DFT results

DFT (LDA) run on MgMnBr4, sheet finished: ionisation energy = 5.9 eV
DFT (r2SCAN) run on ScP2S4I (P4/mmm, no. 123), P = 6 GPa finished: volume change = -9.181 %
PET-OMat-S (machine-learned potential) run on SrCa (Pmma, no. 51) finished: G_Hill = 5.72 GPa, aggregate Young's modulus Y (VRH) = 15.07 GPa, Poisson's ratio from the Hill-averaged bulk and shear moduli = 0.317, longitudinal acoustic velocity (polycrystalline average) = 3.119 km/s, polycrystalline transverse sound velocity = 1.614 km/s, Debye temperature from elastic constants = 147.7 K
MEAM (force field) run on B2 LiMg (Pm-3m, no. 221) (remark: without LO-TO splitting) finished: highest optical phonon frequency at Γ = 275 cm-1
DFT-PBE run on FeCo9 (Amm2) finished: V/N = 11 Å3/atom
DFT-PBE run on SiSe2 (P3121, no. 152) finished: V/N = 27 Å3/atom [expt.: SiSe2 (Ibam): volume 28.28 Å³/atom (diffraction)]
DFT-PBE run on Nowotny–Juza LiZnP, ε_biax = +2% in the (001) plane, all other strains zero (remark: without LO-TO splitting) finished: highest optical phonon frequency at Γ = 344 cm-1 [expt.: unstrained LiZnP (F-43m): highest zone-centre phonon 363 cm⁻¹ (Raman scattering)]
DFT (LDA) run on HgZnSSe (P4/mmm) finished: density of states N(E) averaged over approximately E_F ± 0.2 eV = 0.297 states/eV per atom, Fermi-surface average of v_F = 6.999 10⁵ m/s
DFT (LDA) run on Sc4CuAgAl2 (P4/mmm), -1% biaxial strain in the (001) plane finished: V/N = 18 Å3/atom
PET-OMAD-S (machine-learned potential) run on Zr4Co7Ge6 (Im-3m, no. 229), +0.5% [110] uniaxial strain finished: V/N = 14 Å3/atom
DFT (r2SCAN) run on PbSnO2, two-dimensional (2D) nanosheet, uniaxial strain ε_xx = +1.5%, x ∥ shortest lattice vector finished: ΔE vs. the undeformed cell = 0.049 meV atom⁻¹, uniaxial stress (tension positive) = 0.026 N/m
MACE-MPA-0+D3(BJ) (machine-learned potential) run on SbNbO4 (Pnna, no. 52) finished: V/N = 14 Å3/atom [expt.: SbNbO4 (Pna21): volume 13.47 Å³/atom (diffraction)]
DFT-PBEsol run on TiSiO4 (Cmmm, no. 65) finished: theoretical direct gap E_g,dir = 1.045 eV
DFT-PBE run on TeMoO6 (P4mm, no. 99) finished: G_Hill = 102.5 GPa, aggregate Young's modulus Y (VRH) = 253.0 GPa, C11 = 320.2 GPa, C12 = 178.9 GPa, C13 = 34.35 GPa
DFT-PBE run on Mg3ZnO4 (Pm-3m, no. 221), under biaxial strain of +1.6% in the (001) plane finished: min. optical phonon freq. at Γ (imag. as negative) = 165.4 cm-1, direction-averaged optical dielectric constant = 3.767
DFT (LDA) run on Ge2VSbTe5 (P3m1, no. 156), +0.5% [11-20] uniaxial strain finished: density of states N(E) averaged over approximately E_F ± 0.2 eV = 0.448 states/eV per atom, spin polarisation near the Fermi level = 91.12 %, maximum spin magnetic moment on a single atom = 2.612 Bohr magnetons
DFT-PBEsol run on marcasite-type RuSb2, under biaxial strain of +0.75% in the (100) plane finished: length of lattice vector a = 5.925 angstrom, unit-cell parameter b = 6.710 angstrom, lattice constant c = 3.200 angstrom, mass density = 8.997 g/cm³, average nearest-neighbor distance = 2.626 angstrom, minimum first-shell distance around Ru = 2.626 angstrom [expt.: RuSb2 (Pnnm): a = 5.951, b = 6.674, c = 3.179 Å (diffraction, on the paper's own axes); unstrained RuSb2 (loellingite, Pnnm): density 9.063 g/cm³ (298 K)]
DFT (r2SCAN) run on AlF3 (Pm-3m, no. 221) finished: length of lattice vector a = 3.592 angstrom, mass density = 3.008 g/cm³, average nearest-neighbor distance = 1.796 angstrom, minimum first-shell distance around F = 1.796 angstrom, maximum distance from F to its first-shell neighbors = 1.796 angstrom [expt.: AlF3 (trigonal, R-3c): density 3.1 g/cm³]
HSE06@PBE run on BaSrHf2O6 (P4/mmm) finished: theoretical band gap = 5.4 eV
r2SCAN+D3(BJ) run on In4Ga3P6As (Cm) (remark: doubtful: it includes the strain energy of another functional's geometry) finished: ΔH_f = -0.4 eV per atom
DFT-PBE run on double perovskite Cs2AgAsCl6 finished: V/N = 30 Å3/atom
GFN1-xTB (tight binding) run on NbWMo2Se8 (P-6m2), +1.5% uniaxial strain along [1-100] (remark: doubtful: it relaxed to a cell whose proportions differ from the given one's by over 8%) finished: V/N = 19 Å3/atom
DFT-PBE run on WMoCo6 (P-6m2, no. 187), +1% [0001] uniaxial strain finished: density of states N(E) averaged over approximately E_F ± 0.2 eV = 0.727 states/eV per atom, spin polarisation near the Fermi level = -10.90 %, maximum spin magnetic moment on a single atom = 0.394 Bohr magnetons, ΔE vs. the undeformed cell = 1.545 meV atom⁻¹, uniaxial tensile stress (negative in compression) = 4.301 GPa
PET-MAD-S 1.6+D3(BJ) (machine-learned potential) run on Y2Sc3N5 (C2/m), +1% biaxial strain in the (100) plane finished: V/N = 13 Å3/atom